B19 MgCd, pH: 7; a Pourbaix diagram (r²SCAN, with tabulated energies of ions and oxides); driving force to decompose in water at pH 7 and −0.8 V: 1.21 eV per atom; share of its atoms other than O and H that dissolve or leave as gas at pH 7 and −0.8 V: 50 %; volume of the solids with oxygen that it turns into at pH 7 and −0.8 V, over its own: 0.00